Cd3Se2Te (space group Cmc21), (110) surface, 4.3 Å film
functional: HSE06@PBE
computed E_g^dir: 2.921 eV

MoWO₆ (space group Pmn2₁), 2D sheet, layer number N = 1
functional: HSE06@PBE
computed E_g^dir: 3.842 eV

cubic gallium nitride, (110) surface plane, 11.3 Å thick film
functional: PBE0@PBE
computed E_g^dir: 3.288 eV
lab value: bulk GaN (cubic, F-43m): band gap = 3.3 eV

wurtzite magnesium selenide, (112̄0) surface plane, 8.4 Å thick film
functional: HSE06@PBE
computed E_g^dir: 3.801 eV
lab value: bulk MgSe (zincblende, F-43m): band gap = 4.0 eV

InGa4P5 (space group Imm2), (100) surface, 7.9 Å film
functional: HSE06@PBE
computed E_g^dir: 1.973 eV

Si2N2O (space group Cmc21), (010) surface, 5.5 Å film
functional: HSE06@PBE
computed E_g^dir: 4.246 eV

MoW₂S₅Se (space group Cm), 2D sheet, layer number N = 1
functional: HSE06@PBE
computed E_g^dir: 2.395 eV

HfTiO4 (space group P2/c)
functional: DFT (PBEsol)
computed E_g^dir: 2.924 eV

ZnCdSe₂ (space group P3m1), (112̄0) surface plane, 8.3 Å thick film
functional: HSE06@PBE
computed E_g^dir: 2.661 eV
lab value: bulk ZnCdSe2 (alloy, F-43m): band gap = 2.1 eV (experimental value quoted from Adachi's 2009 compilation)

InGa3AlAs5 (space group Cm)
functional: HSE06@PBE
computed E_g^dir: 0.805 eV

stolzite (lead tungstate), (001) surface plane, 9.0 Å thick film
functional: r2SCAN meta-GGA
computed E_g^dir: 3.698 eV
lab value: bulk PbWO4 (scheelite, I41/a): band gap = 3.9 eV

AlGaSb₂ (space group R3m), (112̄0) surface plane, 4.4 Å thick film
functional: DFT-LDA
computed E_g^dir: 1.389 eV